rhombohedral rhodium lead selenide (Rh3Pb2Se2) [R-3m, no. 166], pressure: 8 GPa by PBEsol => mean density of states in a window of roughly ±0.2 eV centred on EF 0.446 states/eV per atom, temperature of fusion (T_fus) 1220 K; vs observed: Rh3Pb2Se2 (R-3m) at ambient pressure: melting point = 1121 K (powder, DTA peak in sealed silica ampoule)
hexagonal intermetallic PdPtAu2 [P-6m2, no. 187] by LDA => mean density of states in a window of roughly ±0.2 eV centred on EF 0.553 states/eV per atom, mean Fermi velocity ⟨vF⟩ 6.262 10⁵ m/s
SnSi3C2Ge2 [Cm], +1% biaxial strain in the (010) plane, other dimensions held by GFN1-xTB (tight binding) => mean density of states in a window of roughly ±0.2 eV centred on EF 0.260 states/eV per atom, strain energy Es 2.584 meV/atom, avg. in-plane stress (+ = tension) 2.197 GPa
tetragonal calcium ruthenium lead oxide (Ca2RuPbO6) [P4/mmm, no. 123] by PBEsol => mean density of states in a window of roughly ±0.2 eV centred on EF 0.328 states/eV per atom, spin polarization P close to the Fermi level -81.17 %, highest spin moment of any atom 1.579 μB
fcc Ru by PBE => mean density of states in a window of roughly ±0.2 eV centred on EF 1.056 states/eV per atom, mean Fermi velocity ⟨vF⟩ 6.914 10⁵ m/s, G_Hill 187.1 GPa, polycrystalline Young's modulus (Hill) 466.4 GPa, single-crystal elastic constant C11 469.9 GPa, single-crystal elastic constant C12 224.6 GPa; vs observed: Ru (P63/mmc): shear modulus = 172 GPa; Ru (cph, P63/mmc): Young's modulus = 417 GPa
Li2F [P-3m1], on the lattice of Ag2F by PBE => mean density of states in a window of roughly ±0.2 eV centred on EF 0.145 states/eV per atom, single-crystal elastic constant C11 26.01 GPa, single-crystal elastic constant C12 31.18 GPa, single-crystal elastic constant C13 -13.60 GPa, single-crystal elastic constant C33 37.34 GPa, single-crystal elastic constant C44 -0.97 GPa
TaC [R3m] by revPBE => mean density of states in a window of roughly ±0.2 eV centred on EF 0.445 states/eV per atom
Ti2VCu3 [P3m1], at 8 GPa by rev-vdW-DF2 => mean density of states in a window of roughly ±0.2 eV centred on EF 0.818 states/eV per atom
rhombohedral ordered Hf0.6Ti0.4N [R-3m, no. 166], -1% uniaxial strain parallel to [11-20] by PBE => mean density of states in a window of roughly ±0.2 eV centred on EF 0.394 states/eV per atom, strain energy Es 1.296 meV/atom, uniaxial stress (tension positive) -3.868 GPa
orthorhombic intermetallic W3Mo4 [Fmmm, no. 69] by PBE => mean density of states in a window of roughly ±0.2 eV centred on EF 0.570 states/eV per atom
monoclinic intermetallic Ag3Cu3Sn2 [Pm, no. 6] by PBE => mean density of states in a window of roughly ±0.2 eV centred on EF 0.287 states/eV per atom
monoclinic ordered Hf0.25Zr0.5Ti0.25N [C2/m, no. 12], +2% uniaxial deformation along [001], cell otherwise fixed by vdW-DF-cx => mean density of states in a window of roughly ±0.2 eV centred on EF 0.378 states/eV per atom
tetragonal niobium silver silicide (NbAgSi2) [P4/nmm, no. 129] by PBEsol => mean density of states in a window of roughly ±0.2 eV centred on EF 0.221 states/eV per atom
orthorhombic tantalum vanadium titanium silicide (Ta2VTiSi4) [Pmm2, no. 25] by PBEsol => mean density of states in a window of roughly ±0.2 eV centred on EF 0.432 states/eV per atom
rhombohedral intermetallic Ni3Ag3Sn2 [R3m, no. 160] by PBE => mean density of states in a window of roughly ±0.2 eV centred on EF 0.551 states/eV per atom
monoclinic intermetallic In3AuSn [Cm, no. 8], -1% uniaxial strain parallel to [010] by PBE => mean density of states in a window of roughly ±0.2 eV centred on EF 0.439 states/eV per atom, strain energy Es 0.205 meV/atom, uniaxial stress (tension positive) -0.112 GPa